La₃Pd₄Cd₄ in Immm, No. 71
functional: r2SCAN meta-GGA
density of states within about 0.4 eV of the Fermi level: 0.555 states/eV per atom
shear modulus (Hill average): 18.20 GPa
Young's modulus (Hill average): 50.77 GPa
Poisson's ratio (Hill average): 0.395
longitudinal speed of sound in a polycrystal: 3.521 km/s
transverse speed of sound in a polycrystal: 1.468 km/s

Cs₂UBr₆ in Fm3̄m, No. 225
functional: DFT (PBEsol)
energy of formation: -1.7 eV per atom

PdCu in P4/mmm, on the lattice of AuCu
functional: HSE06 hybrid DFT
theoretical band gap: 0.0 eV
experiment: unstrained PdCu (Pm-3m): band gap 0 eV (metallic, no gap)

Zn₃In₂Se₆ in R3, No. 146
functional: MACE-MPA-0 (machine-learned potential)
bulk modulus: 39 GPa